## CdAlSbSe in R3m
evGW0@r2SCAN results
calculated minimum direct band gap: 1.535 eV

## tetragonal C4 Cd1 Hg1 N4 S4 in I-4, uniaxial strain ∥ [100]: -3%
HSE06 results
calculated minimum direct band gap: 3.744 eV
experiment: unstrained C4 Cd1 Hg1 N4 S4 (I-4): band gap = 3.27 eV